Simulation summary

Formula	Space group	System	Method	Remark	Cell volume per atom [Å³ per atom]	expt.
cubic IrSi2	Fm-3m	-	r2SCAN	-	15.3	-
NiAs-type MgTe	P63/mmc	-	r2SCAN	-	26.3	MgTe (P63mc): volume = 33.00 Å³/atom (diffraction)
hexagonal ordered W0.5Mo0.5Se2	P-6m2	-0.8% biaxial strain in the (0001) plane	LDA	-	19.2	-
monoclinic RuPtIr2Si4	Pm	-	SevenNet-l3i5 (machine-learned potential)	-	14.4	-
monoclinic W3NbSe6Te2	Pm	-	PBE+D3(BJ)	-	21.3	-
hexagonal MoPtSe2Te2	P-6m2	-	LDA	-	21.5	-
cubic HfSrO3	-	-	RPBE	-	14.5	-
α-alane (AlH3)	-	at 4.5 GPa	PET-MAD-S 1.6+D3(BJ) (machine-learned potential)	-	7.3	AlH3 (Pnnm) at ambient pressure: volume = 9.52 Å³/atom (293 K, diffraction)
fcc Ti	-	-	SevenNet-l3i5 (machine-learned potential)	-	17.3	Ti (P63/mmc): volume = 17.66 Å³/atom (diffraction)
trigonal ordered Sn0.25Ge0.375Si0.375	P3m1	-	LDA	-	23.8	-
Sr3ScMnO6	C2/c	-	PBE+U	-	14.1	-
monoclinic ordered InP0.25As0.75	Cm	-	PBEsol	-	27.5	-
high-pressure hexagonal Li2CO3	-	-	PBE	-	8.4	Li2CO3 (C2/c): volume = 9.74 Å³/atom (diffraction)
trigonal MoSSe	P3m1	-	optB88-vdW	-	19.6	-
tetragonal ordered W0.75Mo0.25O3	P4/mmm	+1.2% biaxial strain in the (110) plane	r2SCAN	-	14.0	-
monoclinic Ti6HfN7	C2/m	-1.6% uniaxial strain along [001]	r2SCAN	-	9.8	-
trigonal ordered Cd0.2Zn0.8S	P3m1	+2% biaxial strain in the (0001) plane	r2SCAN	-	21.2	-
Al2NP	R3m	-2% uniaxial strain along [1-100]	PBE+D3	-	15.0	-
tetragonal HgLa3	I4/mmm	-	MACE-MPA-0 (machine-learned potential)	-	31.3	-
orthorhombic In3AsSb2	Imm2	-	PET-MAD-S 1.6+D3(BJ) (machine-learned potential)	-	32.1	-
Si2GeSn	P-4m2	-	LDA	-	23.5	-
L12 AuPd3	Pm-3m	-2% biaxial strain in the (110) plane	PBEsol	-	14.9	-
YLuO3	P-3m1	+1% biaxial strain in the (0001) plane	PBEsol	-	12.8	-
Si	-	-	SCC-DFTB (tight binding)	-	20.3	volume = 20.02 Å³/atom (300 K, diffraction)
KInCu2O4	Amm2	-	LDA	doubtful: the cells may be in different spin or electronic states, so their differences needn't come from the stated change	12.4	-
CsCl-type RhZn	-	-	PET-OMat-S (machine-learned potential)	-	13.8	-
Fe4SnGe7	Amm2	+2% biaxial strain in the (100) plane	PBEsol	-	14.8	-
orthorhombic Sb2S	Cmce	at 6 GPa	PBEsol	-	22.2	-
rhombohedral BiSbSeTe2	R3m	-	PET-OMAD-S+D3(BJ) (machine-learned potential)	-	28.9	-
ZnSnN2	Cm	-	PET-OMAD-S (machine-learned potential)	-	13.5	-
monoclinic GaIn3Te2Se2	Cm	-1.5% uniaxial strain along [100]	LDA	-	30.1	-
tetragonal Mo5Si3	I4/mcm	-	PET-OMat-S (machine-learned potential)	-	14.4	volume = 14.17 Å³/atom (diffraction)